DFT results

tungsten by DFT (r2SCAN) → elastic constant C33 561 GPa, elastic constant C44 155 GPa, elastic constant C66 155 GPa [expt.: C44 151 GPa (bcc, single crystal, 298 K)]
CdHgSBr [Cmmm] by PBE0 → calculated band gap 0.00 eV [expt.: CdHgSBr (orthorhombic): band gap 2.41 eV]
spinel germanium nitride by DFT (r2SCAN) → elastic constant C33 398 GPa, elastic constant C44 240 GPa, elastic constant C66 240 GPa
AlLiSi₂O₆ [C2/c] by r2SCAN0 → elastic constant C33 300 GPa, elastic constant C44 109 GPa, elastic constant C66 88.6 GPa
potassium tetraborate [P-1] by optB86b-vdW → energy of formation -2.52 eV per atom [expt.: K2B4O7 (phase not stated): formation enthalpy -796.9 kcal/mol (polycrystal, 298 K, solution calorimetry)]
eitelite Na₂MgC₂O₆ by AM05 → isotropic shear modulus 34.7 GPa, isotropic Young's modulus 87.5 GPa, isotropic Poisson's ratio 0.263, elastic constant C11 164 GPa, elastic constant C12 42.4 GPa, elastic constant C13 22.3 GPa
ZnCa₂Si₂O₇ [P-42₁m] by PBE+D3 → lattice constant a 7.830 Å, lattice constant c 5.003 Å [expt.: a = 7.87, c = 5.01 Å (melilite, 298 K, X-ray diffraction)]
Ta2AlC MAX phase [P63/mmc] by DFT-PBE → lattice constant a 3.093 Å, lattice constant c 13.960 Å [expt.: a = 3.07, c = 13.8 Å (MAX phase)]
AlPd₂ [Pnma] by r2SCAN-L → volume 14.6 Å³ per atom
Ag2WO4 [Pnn2] by revPBE → energy of formation -1.16 eV per atom [expt.: Ag2WO4 (phase not stated): formation enthalpy -965.71 kJ/mol]
PrH2 [Fm-3m] by OFR2 → lattice constant a 5.510 Å [expt.: a = 5.51 Å (fluorite, 298 K)]
orthorhombic YFeO3 [Pnma] by r2SCAN+D4 → calculated least direct gap 1.65 eV [expt.: band gap 2.6 eV (n-type electrode)]
isoferroplatinum (Pt₃Fe) by MS2 → spin moment of Fe 3.49 μB, spin moment of Pt 0.15 μB [expt.: ordered moment 3.3 μB (Cu3Au type, for Fe, 0 K, saturation moment)]
K2Te [Fm-3m] by HSE06+D3 → lattice constant a 7.967 Å [expt.: a = 8.152 Å (antifluorite)]
AlTi4N3 [P63/mmc] by r2SCAN+D3 (remark: the same as without the splitting, since it is a metal in r²SCAN+D3) → highest phonon at Γ with LO-TO splitting 626 cm⁻¹
VLaI₅O₁₆ [P2₁/c] by PBE0 → spin moment of V 0.71 μB
D024 Pd₃Ti [P6₃/mmc] by PBE+D3 → energy of formation -0.67 eV per atom [expt.: formation enthalpy -260 kJ/mol]
cubanite (CuFe2S3) [Pnma] by RPBE → isotropic shear modulus 22.9 GPa, isotropic Young's modulus 60.6 GPa, isotropic Poisson's ratio 0.323, elastic constant C11 97.5 GPa, elastic constant C12 38.5 GPa, elastic constant C13 37.7 GPa
gadolinium cuprate [I4/mmm] by PBE+D3 → volume 12.7 Å³ per atom [expt.: volume 12.75 Å³/atom (diffraction)]
alunite (KAl₃S₂O₁₄H₆) by r2SCAN0 → calculated band gap 9.12 eV
Nb₂Mn₄O₉ [P-3c1] by DFT-PBE (remark: of the electrons alone, at long wavelengths) → refractive index 2.76, birefringence 0.152
cubic perovskite rubidium cobalt fluoride by vdW-DF-cx → calculated band gap 0.51 eV
strontium bismuth niobate [Cmc2₁] by r2SCAN+D3 (remark: the highest polar mode's) → TO phonon at Γ 894 cm⁻¹
tetragonal KN3 [I4/mcm] by DFT (LDA) → energy of formation -0.40 eV per atom [expt.: formation enthalpy -0.33 kcal/mol]